{"compound": "Co3Ni2Pt", "space_group": "P4/mmm, tetragonal", "method": "PBEsol", "remark": "without LO-TO splitting", "top zone-centre optical mode [cm⁻¹]": 272}
{"compound": "AuRaSeF", "space_group": "P4/nmm, tetragonal", "method": "r2SCAN", "remark": "without LO-TO splitting", "top zone-centre optical mode [cm⁻¹]": 247}
{"compound": "WSSe", "space_group": "R3m, rhombohedral", "system": "(0001) biaxial strain, ε = +1%", "method": "rev-vdW-DF2", "remark": "without LO-TO splitting", "top zone-centre optical mode [cm⁻¹]": 405, "experiment": "WSSe (Janus 2H-type monolayer, P3m1): highest zone-centre phonon = 423 cm⁻¹ (monolayer, 10 K, Raman)"}
{"compound": "germanium(IV) oxide", "space_group": "Ibam, orthorhombic", "method": "PBEsol", "remark": "without LO-TO splitting", "top zone-centre optical mode [cm⁻¹]": 1008, "experiment": "GeO2 (rutile, P42/mnm): highest zone-centre phonon = 870 cm⁻¹ (B2g Raman)"}
{"compound": "Mo3VS2Se6", "space_group": "P3m1, trigonal", "method": "r²SCAN+D3(BJ)", "remark": "without LO-TO splitting", "top zone-centre optical mode [cm⁻¹]": 437}
{"compound": "Zn3Cd4S5Te2", "space_group": "R3m, rhombohedral", "system": "pressure: 3 GPa", "method": "PBEsol", "remark": "without LO-TO splitting", "top zone-centre optical mode [cm⁻¹]": 334}
{"compound": "Pb2CdSnSe4", "space_group": "R-3m", "method": "PBEsol", "remark": "without LO-TO splitting", "top zone-centre optical mode [cm⁻¹]": 155}
{"compound": "In3Ti", "space_group": "I4/mmm, tetragonal", "method": "AM05", "remark": "without LO-TO splitting", "top zone-centre optical mode [cm⁻¹]": 200}
{"compound": "Al2Pt2LaMg", "space_group": "P-3m1, trigonal", "method": "HSE06", "remark": "without LO-TO splitting", "top zone-centre optical mode [cm⁻¹]": 334}
{"compound": "Au4PdIn", "space_group": "C2/m", "method": "PET-OMat-S (machine-learned potential)", "remark": "without LO-TO splitting", "top zone-centre optical mode [cm⁻¹]": 150}
{"compound": "HgNaCsTe2", "space_group": "I-4m2, tetragonal", "method": "PET-OMat-S (machine-learned potential)", "remark": "without LO-TO splitting", "top zone-centre optical mode [cm⁻¹]": 185}
{"compound": "ZnCd3S3Te", "space_group": "Pm, monoclinic", "system": "ε_biax = +1% in the (010) plane, all other strains zero", "method": "r2SCAN", "remark": "without LO-TO splitting", "top zone-centre optical mode [cm⁻¹]": 288}
{"compound": "Cu2BaGeS3Se", "space_group": "P1, triclinic", "method": "PET-MAD-S 1.6 (machine-learned potential)", "remark": "without LO-TO splitting", "top zone-centre optical mode [cm⁻¹]": 370}
{"compound": "GaInSTe", "space_group": "P-3m1, trigonal", "system": "(0001) biaxial strain, ε = -1%", "method": "rVV10", "remark": "without LO-TO splitting", "top zone-centre optical mode [cm⁻¹]": 255}
{"compound": "PtScAs", "space_group": "F-43m, cubic", "method": "PBEsol", "remark": "without LO-TO splitting", "top zone-centre optical mode [cm⁻¹]": 245}
{"compound": "tungstia", "space_group": "Pm-3m, cubic", "system": "strained +2.25% in shear between [001] and [110]", "method": "CHGNet 0.3.0 (machine-learned potential)", "remark": "without LO-TO splitting", "top zone-centre optical mode [cm⁻¹]": 507}
{"compound": "AlTiIrW", "space_group": "F-43m, cubic", "method": "PBEsol", "remark": "without LO-TO splitting", "top zone-centre optical mode [cm⁻¹]": 324}
{"compound": "NaHTe", "space_group": "P21/m, monoclinic", "method": "r2SCAN", "remark": "without LO-TO splitting", "top zone-centre optical mode [cm⁻¹]": 2088}
{"compound": "KRb3I4", "space_group": "Cmmm, orthorhombic", "system": "(001) biaxial strain, ε = -1%", "method": "PBEsol", "remark": "without LO-TO splitting", "top zone-centre optical mode [cm⁻¹]": 104}
{"compound": "germanium monoarsenide", "space_group": "I4mm, tetragonal", "method": "LDA", "remark": "without LO-TO splitting", "top zone-centre optical mode [cm⁻¹]": 228, "experiment": "GeAs (C2/m): highest zone-centre phonon = 308 cm⁻¹ (single crystal, polarized Raman)"}
{"compound": "Ga3GeCN3", "space_group": "Pm, monoclinic", "system": "pressure: 1.5 GPa", "method": "r2SCAN", "remark": "without LO-TO splitting", "top zone-centre optical mode [cm⁻¹]": 760}
{"compound": "TaHf2Se4Te2", "space_group": "P3m1, trigonal", "method": "HSE06+D3(BJ)", "remark": "without LO-TO splitting", "top zone-centre optical mode [cm⁻¹]": 249}
{"compound": "Cd2RuZr3", "space_group": "P4/mmm, tetragonal", "method": "PBEsol", "remark": "without LO-TO splitting", "top zone-centre optical mode [cm⁻¹]": 217}
{"compound": "strontium disilicide", "space_group": "P-3m1, trigonal", "method": "PET-OMat-S (machine-learned potential)", "remark": "without LO-TO splitting", "top zone-centre optical mode [cm⁻¹]": 412}